[PBEsol] Ag in Im-3m: mean Fermi velocity = 13.76 10⁵ m/s, elastic constant C11 = 108.1 GPa, elastic constant C12 = 118.9 GPa, elastic constant C44 = 68.55 GPa
[SCAN] FePtGa₂ in P4/mmm, #123: mean Fermi velocity = 5.764 10⁵ m/s
[LDA] AuGaSe₂ in P3m1, #156 (remark: doubtful): mean Fermi velocity = 3.215 10⁵ m/s
[PBE] lanthanum monotelluride in P6₃/mmc, #194, lattice fixed to that of YTe (remark: doubtful): mean Fermi velocity = 3.194 10⁵ m/s
[PBE] Sn₂ScIn in Fm-3m, #225 (remark: doubtful): mean Fermi velocity = 5.093 10⁵ m/s
[PBE+D3(BJ)] 1T-platinum(IV) selenide (remark: doubtful): mean Fermi velocity = 4.747 10⁵ m/s
[PBEsol] trinickel silicide in Pm-3m, #221, under 2.5 GPa: mean Fermi velocity = 1.689 10⁵ m/s, Drude plasma energy (mean over directions) = 1.857 eV, resistivity times mean free path, ρλ (mean over directions) = 24.22 10⁻¹⁶ Ω m²
[PBEsol] GaSi2 in P-3m1: mean Fermi velocity = 12.66 10⁵ m/s
[PBEsol] AgLi in Pm-3m, #221, lattice fixed to that of AgMg (remark: doubtful): mean Fermi velocity = 9.033 10⁵ m/s
[LAK] Ag3Pt in Pm-3m: mean Fermi velocity = 9.885 10⁵ m/s
[RPBE] CdAl in R-3m, #166 (remark: doubtful): mean Fermi velocity = 14.19 10⁵ m/s
[PBE] platinum dialuminide in P-3m1, #164 (remark: doubtful): mean Fermi velocity = 7.292 10⁵ m/s
[PBE+D3(BJ)] PtP2 in P-3m1 (remark: doubtful): mean Fermi velocity = 9.153 10⁵ m/s
[LDA (VWN)] fluorite-type terbium dihydride (remark: not the ground state): mean Fermi velocity = 0.474 10⁵ m/s, spin polarisation near the Fermi level = -93.86 %, largest spin moment on one atom = 5.869 μB [observed: ordered moment = 7.9 μB (for Tb, 4 K, powder neutron diffraction)]
[r2SCAN] L12 Cu3Ag in Pm-3m (remark: doubtful): mean Fermi velocity = 9.129 10⁵ m/s
[r2SCAN] CaSn in Cmcm, #63 (remark: doubtful): mean Fermi velocity = 4.080 10⁵ m/s
[SCAN] ZrHg₃ in Pm-3m, #221 (remark: doubtful): mean Fermi velocity = 4.065 10⁵ m/s
[PBEsol] SrPb₃ in Pm-3m, #221, under biaxial strain of +1% in the (111) plane (remark: doubtful): mean Fermi velocity = 5.365 10⁵ m/s
[PBE] AgNiPCl in R3m, #160: mean Fermi velocity = 2.301 10⁵ m/s
[PBE] NbAg in P63/mmc, on the lattice of NbCu: mean Fermi velocity = 3.021 10⁵ m/s
[PW91] HfMoN2 in P-3m1 (remark: doubtful): mean Fermi velocity = 3.465 10⁵ m/s
[PBE] IrCoAl2 in P4/mmm (remark: doubtful): mean Fermi velocity = 4.587 10⁵ m/s
[PBEsol] CoTi in Pm-3m, #221: mean Fermi velocity = 3.253 10⁵ m/s
[LDA (VWN)] FeCoPdNi in Pmmm, #47 (remark: doubtful): mean Fermi velocity = 3.449 10⁵ m/s
[r2SCAN] cubic niobium(III) nitride (remark: doubtful): mean Fermi velocity = 8.497 10⁵ m/s
[r2SCAN] Al2Cu in P4/mmm (remark: doubtful): mean Fermi velocity = 10.87 10⁵ m/s
[PW91] RuPtPdNi in Pmmm, #47, sheared by +1.5% between the [001] and [010] axes (remark: doubtful): mean Fermi velocity = 2.845 10⁵ m/s
[r2SCAN] NiAs-type titanium(II) telluride (remark: doubtful): mean Fermi velocity = 2.106 10⁵ m/s
[BLYP] WC-type vanadium(III) nitride: mean Fermi velocity = 2.482 10⁵ m/s
[LDA] WMoN₂ in P3m1, #156, under biaxial strain of +3% in the (10-10) plane (remark: doubtful: the k-mesh, or the interpolation on it, may be too coarse): mean Fermi velocity = 3.871 10⁵ m/s
[LDA+SOC] TiTaRu2 in Fm-3m, at 3 GPa: mean Fermi velocity = 3.283 10⁵ m/s
[MS2] alpha-Ta2C in P-3m1 (remark: doubtful): mean Fermi velocity = 4.255 10⁵ m/s